We ran PET-MAD-S 1.6+D3(BJ) (machine-learned potential) on ordered Ta0.5Nb0.5P (P1) and found that its G_VRH is 102.8 GPa, its E_VRH is 257.2 GPa, its maximum zone-centre phonon frequency ω_max of the modelled cell is 393.4 cm^-1, its energy difference ΔE with respect to the C2 ordered configuration is 0.780 meV/atom, its Poisson's ratio (Voigt–Reuss–Hill average) is 0.252 and its longitudinal wave velocity of the polycrystalline aggregate is 5.883 km/s. When 2H-Ag is calculated with EAM (force field), the G_VRH is 36.13 GPa, the E_VRH is 97.08 GPa, the total energy with respect to the face-centered cubic phase is 0.33 meV/atom, the Poisson's ratio (Voigt–Reuss–Hill average) is 0.343, the longitudinal wave velocity of the polycrystalline aggregate is 3.803 km/s and the transverse wave speed cT in a polycrystalline solid is 1.857 km/s. When Ag (Fm-3m) is measured, the shear modulus is 28 GPa (single crystal), the Young's modulus is 78 GPa (approximate), the Poisson's ratio is 0.37 (polycrystal, 295 K) and the transverse speed of sound is 1.61 km/s (isotropic). When Ag (fcc) is measured, the longitudinal speed of sound is 3650 m/s, or 3.65 km/s (mode not stated in source). When ZrTaAl4 (Imma) is calculated with MACE-MPA-0 (machine-learned potential), the G_VRH is 71.23 GPa, the E_VRH is 181.4 GPa, the Poisson's ratio (Voigt–Reuss–Hill average) is 0.273, the longitudinal wave velocity of the polycrystalline aggregate is 6.074 km/s, the transverse wave speed cT in a polycrystalline solid is 3.394 km/s and the Debye characteristic temperature from elastic data is 437.4 K. When 3R-WS2 (R3m) is calculated with GFN1-xTB (tight binding) (remark: doubtful: it relaxed to a cell whose proportions differ from the given one's by over 8%), the G_VRH is 38.57 GPa, the E_VRH is 95.88 GPa, the elastic stiffness c11 is 207.3 GPa, the elastic stiffness c12 is 39.99 GPa and the elastic stiffness c13 is 15.36 GPa. As measured, WS2 (P63/mmc) has a Young's modulus of 302.4 GPa (monolayer). We ran LDA on ScSbSe2Te (R3m) and found that its G_VRH is 27.82 GPa, its E_VRH is 68.90 GPa, its elastic stiffness c11 is 92.85 GPa, its elastic stiffness c12 is 27.42 GPa and its elastic stiffness c13 is 24.41 GPa. We ran MACE-MPA-0 (machine-learned potential) on Pb2AlTaO6 (P4/mmm) and found that its G_VRH is 96.08 GPa, its E_VRH is 242.5 GPa, its elastic stiffness c11 is 304.3 GPa, its elastic stiffness c12 is 106.0 GPa, its elastic stiffness c13 is 115.6 GPa and its elastic stiffness c33 is 249.4 GPa. When Ta6CN2 (P-31c) is calculated with PET-OMat-S (machine-learned potential), the G_VRH is 126.3 GPa, the E_VRH is 329.9 GPa, the maximum zone-centre phonon frequency ω_max of the modelled cell is 664.5 cm^-1, the energy difference ΔE with respect to the P312 ordered configuration is 0.550 meV/atom, the Poisson's ratio (Voigt–Reuss–Hill average) is 0.306 and the longitudinal wave velocity of the polycrystalline aggregate is 5.441 km/s. We ran PBE on hexagonal WO3 (P6/mmm) and found that its G_VRH is 115.7 GPa, its E_VRH is 285.3 GPa, its elastic stiffness c11 is 377.8 GPa, its elastic stiffness c12 is 85.87 GPa and its elastic stiffness c13 is 29.91 GPa. When Sr4AsNbO8 (C2/m) is calculated with SevenNet-l3i5 (machine-learned potential), the G_VRH is 48.38 GPa and the E_VRH is 123.8 GPa. When rock-salt YN (Fm-3m) is calculated with r2SCAN+rVV10, the G_VRH is 130.8 GPa, the E_VRH is 313.5 GPa, the elastic stiffness c11 is 345.8 GPa, the elastic stiffness c12 is 86.57 GPa and the elastic stiffness c44 is 131.7 GPa. We ran PBE on Al2AsBi (P-4m2) (fixed Al2AsSb cell) and found that its G_VRH is 30.07 GPa, its E_VRH is 77.73 GPa, its elastic stiffness c11 is 110.2 GPa, its elastic stiffness c12 is 28.87 GPa and its elastic stiffness c13 is 48.55 GPa. When ordered Hg0.5Zn0.5S (P3m1) is calculated with SevenNet-0 (machine-learned potential), the G_VRH is 18.48 GPa, the E_VRH is 49.68 GPa, the elastic stiffness c11 is 76.35 GPa, the elastic stiffness c12 is 43.87 GPa, the elastic stiffness c13 is 35.25 GPa and the elastic stiffness c33 is 98.42 GPa. We ran PBE on SiSb2O7 (P6_3/m) and found that its G_VRH is 18.10 GPa, its E_VRH is 48.38 GPa, its elastic stiffness c11 is 74.04 GPa, its elastic stiffness c12 is 53.78 GPa and its elastic stiffness c13 is 19.58 GPa. We ran MACE-MPA-0 (machine-learned potential) on CuZnO2 (P3m1) and found that its G_VRH is 24.02 GPa, its E_VRH is 67.78 GPa, its elastic stiffness c11 is 167.0 GPa, its elastic stiffness c12 is 123.6 GPa, its elastic stiffness c13 is 96.81 GPa and its elastic stiffness c33 is 172.1 GPa. When NaCsGeCl6 (F-43m) is calculated with PET-MAD-S 1.6 (machine-learned potential), the G_VRH is 9.26 GPa, the E_VRH is 23.77 GPa, the elastic stiffness c11 is 36.06 GPa, the elastic stiffness c12 is 9.49 GPa, the elastic stiffness c44 is 7.24 GPa and the Poisson's ratio (Voigt–Reuss–Hill average) is 0.284. We ran MACE-MPA-0 (machine-learned potential) on HfNbSi (Pnma) and found that its G_VRH is 92.38 GPa, its E_VRH is 234.4 GPa, its Poisson's ratio (Voigt–Reuss–Hill average) is 0.269, its longitudinal wave velocity of the polycrystalline aggregate is 5.570 km/s, its transverse wave speed cT in a polycrystalline solid is 3.132 km/s and its Debye characteristic temperature from elastic data is 398.9 K. We ran GFN1-xTB (tight binding) on SnSi2Ge3 (P3m1) and found that its G_VRH is 29.15 GPa, its E_VRH is 76.68 GPa, its elastic stiffness c11 is 110.8 GPa, its elastic stiffness c12 is 50.00 GPa, its elastic stiffness c13 is 41.27 GPa and its elastic stiffness c33 is 137.0 GPa. We ran CHGNet 0.3.0 (machine-learned potential) on cubic perovskite MgSnO3 and found that its G_VRH is 51.48 GPa, its E_VRH is 142.2 GPa, its elastic stiffness c11 is 311.0 GPa, its elastic stiffness c12 is 142.0 GPa, its elastic stiffness c44 is 36.53 GPa and its Poisson's ratio (Voigt–Reuss–Hill average) is 0.381. We ran SevenNet-0 (machine-learned potential) on CoMgF4 (Cmmm) and found that its G_VRH is 28.65 GPa and its E_VRH is 76.49 GPa. We ran PET-OMAD-S (machine-learned potential) on Pd3Li (Pm-3m) (on the lattice of Pd3Sn) and found that its G_VRH is 32.55 GPa, its E_VRH is 83.73 GPa, its elastic stiffness c11 is 89.71 GPa, its elastic stiffness c12 is 53.10 GPa, its elastic stiffness c44 is 47.83 GPa and its Poisson's ratio (Voigt–Reuss–Hill average) is 0.286. When TaWMoP3 (Amm2) is calculated with PET-OMat-S (machine-learned potential), the G_VRH is 130.6 GPa, the E_VRH is 324.4 GPa, the Poisson's ratio (Voigt–Reuss–Hill average) is 0.242, the longitudinal wave velocity of the polycrystalline aggregate is 6.130 km/s, the transverse wave speed cT in a polycrystalline solid is 3.578 km/s and the Debye characteristic temperature from elastic data is 478.9 K. We ran PET-OMat-S (machine-learned potential) on CsCl-type AlRh and found that its G_VRH is 92.50 GPa, its E_VRH is 238.7 GPa, its elastic stiffness c11 is 288.4 GPa, its elastic stiffness c12 is 140.1 GPa, its elastic stiffness c44 is 107.3 GPa and its Poisson's ratio (Voigt–Reuss–Hill average) is 0.290. When ordered HgS0.8Se0.2 (R3m) is calculated with Stillinger-Weber (force field), the G_VRH is 22.98 GPa, the E_VRH is 61.64 GPa, the elastic stiffness c11 is 97.38 GPa, the elastic stiffness c12 is 50.99 GPa, the elastic stiffness c13 is 46.08 GPa and the elastic stiffness c33 is 101.7 GPa. When Ca2HfRuO6 (C2/m) is calculated with MACE-MPA-0 (machine-learned potential), the G_VRH is 63.86 GPa and the E_VRH is 169.8 GPa.